Calculations on IrCoW (space group Imm2) with PBEsol yield a volume per atom of 13.3 Å3/atom.
Calculations on monoclinic LaS2 with PET-OMat-S (machine-learned potential) yield a volume per atom of 23.3 Å3/atom. Measurements on LaS2 (Pnma) find a volume of 22.93 Å³/atom (diffraction).
Calculations on KPdO6Br (space group P312) with LDA yield a minimum optical phonon frequency ω_min at the Γ point (imaginary modes negative) of 117.8 cm⁻¹, a mean electronic dielectric constant ε∞ of 5.135 and a polarization-averaged long-wavelength refractive index of 2.266.
With mBEEF, we obtain for CdSrCs2Cl6 (space group Fm-3m) ((110) in-plane biaxial strain of +1.6%, no out-of-plane cell relaxation) a strain energy of 2.417 meV/atom and an average in-plane normal stress (+ tensile, − compressive) of 0.930 GPa.
With PBEsol, we obtain for GeSe2 (space group I-42d) (-3% equibiaxial strain in (110)) a static relative permittivity of 12.0.
Calculations on SnCd3 (space group Pm-3m) with PBEsol (remark: without LO-TO splitting) yield a highest optical phonon frequency at Γ of 116 cm⁻¹.
With PBEsol, we obtain for K5RbTe2F2 (space group I4/mmm) a static relative permittivity of 9.6.
With r2SCAN+D3(BJ), we obtain for ZrMoS3Te (space group P3m1) a spin polarization near EF of 46.35 %.
Calculations on Ni4HgCa (space group F-43m) with PBEsol yield a minimum optical phonon frequency ω_min at the Γ point (imaginary modes negative) of 101.2 cm⁻¹.
Calculations on Rh4As4Te3S (space group Cm) (on the lattice of Rh4As4Se3S) with r2SCAN+D3(BJ)-ATM yield a density of states within about 0.4 eV of the Fermi energy of 0.085 states/eV per atom.
Calculations on Ru2YGeP (space group I4mm) with LAK yield a calculated energy band gap of 0.00 eV.
Calculations on Cr3C (space group Immm) with PBEsol yield a volume per atom of 10.0 Å3/atom.
With r2SCAN, we obtain for In3Al2As5 (space group R3m) (remark: without LO-TO splitting) a highest optical phonon frequency at Γ of 367 cm⁻¹.
Calculations on Ti2Ge5C7 (space group R3m) ((0001) in-plane biaxial strain of +2.4%, no out-of-plane cell relaxation) with HSE06 yield a calculated energy band gap of 1.60 eV.
With vdW-DF-cx, we obtain for alpha-GeSe (space group Pnma) (-1.5% equibiaxial strain in (001)) a minimum optical phonon frequency ω_min at the Γ point (imaginary modes negative) of 51.05 cm⁻¹.
With PBEsol, we obtain for Sn4CdO5 (space group I-4m2) a minimum optical phonon frequency ω_min at the Γ point (imaginary modes negative) of -94.40 cm⁻¹.